NiCuO$_{2}$ in No. 12, parallel spins; BEEF-vdW; density of states within about 0.4 eV of the Fermi level 0.317 states/eV per atom; spin polarisation near the Fermi level 58.01 %; largest spin moment on one atom 1.263 μB
Bi$_{6}$TeO$_{12}$ in No. 148; DD-RSH-CAM; theoretical smallest direct gap 4.216 eV
ScAgS$_{2}$O$_{8}$ in No. 12; r2SCAN (remark: doubtful); hole mass (harmonic mean over directions) 2.960 m_e
MoTa$_{7}$ in No. 139; r2SCAN; volume 17.7 Å³ per atom
CdAu$_{6}$ in No. 148; PET-MAD-S 1.6 (machine-learned potential); formation energy -0.02 eV per atom
NiCu$_{3}$ in No. 123; PBEsol; density 9.299 g/cm³; mean distance to the nearest neighbour 2.487 Å; lattice constant a 2.508 Å; lattice constant c 7.077 Å; mean distance from the Cu site to its 12 nearest neighbours 2.512 Å
TiHfAsSb in No. 186; PET-MAD-S 1.6 (machine-learned potential) (remark: without LO-TO splitting); highest zone-center phonon 238 cm⁻¹
W2NbGe2 in P4/mbm; HSE06; theoretical band gap 0.00 eV
NbI5 in P-1, at 4 GPa; PET-OMat-S+D3(BJ) (machine-learned potential); volume 31.4 Å³ per atom; vs expt.: NbI5 (P-1) at ambient pressure: volume = 37.95 Å³/atom (diffraction)
Ti5Zn2Al in I4/mmm; PET-MAD-S 1.6 (machine-learned potential); volume 15.9 Å³ per atom
Ba$_{2}$KRbP$_{2}$ in No. 115; HSE06; theoretical band gap 1.61 eV
chromium sulfide chloride (CrSCl) in No. 156, P = 6 GPa; rev-vdW-DF2+SOC; largest spin moment on one atom 2.869 μB; largest orbital moment on one atom, in size 0.015 μB
A15 V$_{3}$Ge, +1.5% axial strain along [110] at fixed cross-section; vdW-DF3-opt1; theoretical band gap 0.00 eV; vs expt.: unstrained V3Ge (Pm-3n): band gap = 0 eV (a metal, no gap)
Mn$_{2}$Ge in No. 194, -3% axial strain along [0001] at fixed cross-section; PBEsol+DMFT; largest lasting moment of a d shell in the paramagnet 2.481 μB; largest instantaneous moment of a d shell 2.909 μB
Sc$_{2}$O in No. 164; PBEsol; density of states within about 0.2 eV of the Fermi level 0.884 states/eV per atom; mean Fermi velocity 2.500 10⁵ m/s; shear modulus (Hill average) 45.69 GPa; Young's modulus (Hill average) 120.4 GPa; elastic constant C11 224.7 GPa; elastic constant C12 41.00 GPa
Na4SrTe2F2 in P4/mmm, at 1 GPa; r2SCAN+D3(BJ); change in volume -10.69 %